When Ti3S3Se2Te (R3) (+3.6% uniaxial strain along [0001]) is calculated with r2SCAN+D3(BJ) (remark: without LO-TO splitting), the highest zone-center phonon is 364 cm-1.
When Ca8CoPt (Fm-3m) is calculated with MACE-MPA-0 (machine-learned potential), the bulk modulus is 25 GPa.
When intermetallic La3Ga2 (I4/mmm) (+3% biaxial strain in the (001) plane) is calculated with SCAN+rVV10, the density of states within about 0.2 eV of the Fermi level is 1.184 states/eV per atom and the mean in-plane stress, positive in tension is 0.717 GPa.
We ran HSE06 on MgCoGa (I4mm) (on the lattice of MgRuGa) (remark: doubtful; without LO-TO splitting) and found that its highest zone-center phonon is 301 cm-1.
When ordered Zn0.25Cd0.75Te (I-42m) is calculated with r²SCAN, the lowest optical phonon at the zone centre (negative if imaginary) is 38.95 cm⁻¹, the mean lattice thermal conductivity at 300 K is 4.850 W/(m K), the lattice thermal conductivity along the c axis at 300 K is 4.681 W/(m K) and the mean lattice thermal conductivity at 300 K with a single isotope of each element is 4.918 W/(m K).
When ordered Sc0.25In0.25Al0.5N (I-4) is calculated with r²SCAN, the density is 4.476 g/cm³, the mean distance to the nearest neighbour is 1.958 Å, the lattice constant a is 4.698 Å, the lattice constant c is 9.068 Å and the mean distance from the Sc site to its 4 nearest neighbours is 2.104 Å.
We ran GAM on intermetallic LaRh3Al2 (P6/mmm) and found that its volume is 17.8 Å³/atom.
We ran r²SCAN on strontium nickel arsenide (SrNi2As2) (P-3m1) and found that its volume is 19.2 Å³/atom.
We ran PET-OMAD-S+D3(BJ) (machine-learned potential) on montroydite (HgO) (Pnma) and found that its volume is 15.4 Å³/atom. In the lab, it shows a volume of 16.07 Å³/atom (diffraction).
When beryllium cadmium telluride (BeCd3Te4) (P-43m) is calculated with r²SCAN, the formation energy is -0.51 eV/atom.
We ran r2SCAN+D3(BJ) on zinc hexafluorotitanate (ZnTiF6) (R-3) and found that its static dielectric constant is 8.8.
We ran GFN1-xTB (tight binding) on In2Al4P3As3 (P3m1) and found that its volume is 23.2 Å³/atom.